First-principles data

Crystal	Symmetry	System	Method	Result	experimental value
rhombohedral AgBiSe2	R-3m	-	GGA-PBEsol	mass per unit volume 8.294 g cm⁻³; mean NN distance 2.843 angstrom; unit cell dimension a 4.134 angstrom; cell length c 19.27 angstrom; closest interatomic contact involving bismuth 2.950 angstrom	a = 4.165, c = 19.793 Å (diffraction); AgBiSe2 (room-temperature phase, hexagonal, P-3m1): density 7.94 g/cm³ (298 K, X-ray)
Al3PAs2	P3m1, no. 156	-	GGA-PBE	mass per unit volume 3.204 g cm⁻³; mean NN distance 2.431 angstrom; unit cell dimension a 3.999 angstrom; cell length c 9.798 angstrom; mean Al-site bond distance (CN = 4) 2.449 angstrom	-
willemite-II Si3N4	I-43d	+1.6% uniaxial strain along [001]	GGA-PBE	mass per unit volume 3.395 g cm⁻³; mean NN distance 1.757 angstrom; minimum distance from Si to its nearest neighbors 1.756 angstrom; largest Si–ligand distance in the first coordination shell 1.760 angstrom; average lateral strain -0.547 %	unstrained Si3N4 (β, P63/m): density 3.2 g/cm³ (whisker)
SiSn	Pmma, no. 51	-	GGA-PBE	mass per unit volume 4.404 g cm⁻³; mean NN distance 2.541 angstrom; unit cell dimension a 4.211 angstrom; lattice parameter b 4.296 angstrom; cell length c 6.118 angstrom; mean Sn-site bond distance (CN = 4) 2.709 angstrom	-
CaCdCo4O8	F-43m	-2% biaxial strain in the (001) plane	GGA-PBE	mass per unit volume 5.704 g cm⁻³; mean NN distance 1.966 angstrom; minimum distance from Co to its nearest neighbors 1.929 angstrom; largest Co–ligand distance in the first coordination shell 1.971 angstrom; out-of-plane strain ε⊥ for the (001) orientation 3.051 %	-
TaZrTi2Si4	Pm, no. 6	-	GGA-PBE	mass per unit volume 6.358 g cm⁻³; mean NN distance 2.519 angstrom; unit cell dimension a 5.100 angstrom; lattice parameter b 3.713 angstrom; cell length c 6.624 angstrom; angle between the a and c axes of the conventional cell 90.72 °	-
GaAl2P3	Cm	-	GGA-PBE	mass per unit volume 2.873 g cm⁻³; mean NN distance 2.383 angstrom; unit cell dimension a 6.743 angstrom; lattice parameter b 11.68 angstrom; cell length c 6.743 angstrom; angle between the a and c axes of the conventional cell 109.5 °	-
Ta2I	C2/m, no. 12	-	r²SCAN	mass per unit volume 12.64 g cm⁻³; mean NN distance 2.731 angstrom; unit cell dimension a 5.487 angstrom; lattice parameter b 3.510 angstrom; cell length c 6.706 angstrom; angle between the a and c axes of the conventional cell 96.21 °	-
Sn	Pm-3m	-	r²SCAN	mass per unit volume 6.886 g cm⁻³; mean NN distance 3.059 angstrom; unit cell dimension a 3.059 angstrom; mean Sn-site bond distance (CN = 6) 3.059 angstrom	Sn (β (white), I41/amd): density 7290 kg/m³ (293 K)
Ga8Te2Se3S3	Cm	-	r2SCAN+D3(BJ)	mass per unit volume 4.774 g cm⁻³; mean NN distance 2.428 angstrom; unit cell dimension a 16.28 angstrom; lattice parameter b 3.780 angstrom; cell length c 13.03 angstrom; angle between the a and c axes of the conventional cell 96.24 °	-
Ru2Ta2CN3	C2/m, no. 12	-	GGA-PBEsol	mass per unit volume 12.40 g cm⁻³; mean NN distance 2.060 angstrom; unit cell dimension a 11.43 angstrom; lattice parameter b 2.989 angstrom; cell length c 5.131 angstrom; angle between the a and c axes of the conventional cell 109.2 °	-
MoSnS4	P2/m, no. 10	-	rev-vdW-DF2	mass per unit volume 4.601 g cm⁻³; mean NN distance 2.448 angstrom; unit cell dimension a 5.501 angstrom; lattice parameter b 3.451 angstrom; cell length c 6.523 angstrom; angle between the a and c axes of the conventional cell 92.17 °	-